DFT results

Calculations on C6H4Cl2N2O in C2/c with r²SCAN yield a r2SCAN gap without the coupling of 3.06 eV.

With r²SCAN, we obtain for LiTl2VO4 in Cmc21 a r2SCAN gap without the coupling of 3.52 eV.

Calculations on Ga2MgTe4 in I422 with r²SCAN yield a r2SCAN gap without the coupling of 0.12 eV.

Calculations on SnSr2Se4 in P21/c with r²SCAN yield a r2SCAN gap without the coupling of 1.53 eV.

Calculations on LiK5As2 in P63/mmc with r²SCAN yield a r2SCAN gap without the coupling of 0.67 eV.

With r²SCAN, we obtain for cubic perovskite cesium cadmium fluoride in Pm-3m a r2SCAN gap without the coupling of 4.15 eV.

Calculations on V2TiCrO10 in P-4m2 with r²SCAN yield a r2SCAN gap without the coupling of 1.59 eV.

Calculations on BiSb3Te6 in R-3m with r²SCAN yield a r2SCAN gap without the coupling of 0.39 eV. In experiments on BiSb3Te6 (alloy, R-3m), the band gap is 0.17 eV (FTIR absorption edge).

With r²SCAN, we obtain for K3NpO4(OH)2 in Pccn a r2SCAN gap without the coupling of 1.64 eV.

With r²SCAN, we obtain for InAgSeS in I212121 a r2SCAN gap without the coupling of 0.65 eV.

Calculations on ScCuTe2 in C2/m with r²SCAN yield a r2SCAN gap without the coupling of 0.31 eV.

Calculations on silver metaborate in C2/c with r²SCAN yield a r2SCAN gap without the coupling of 2.01 eV.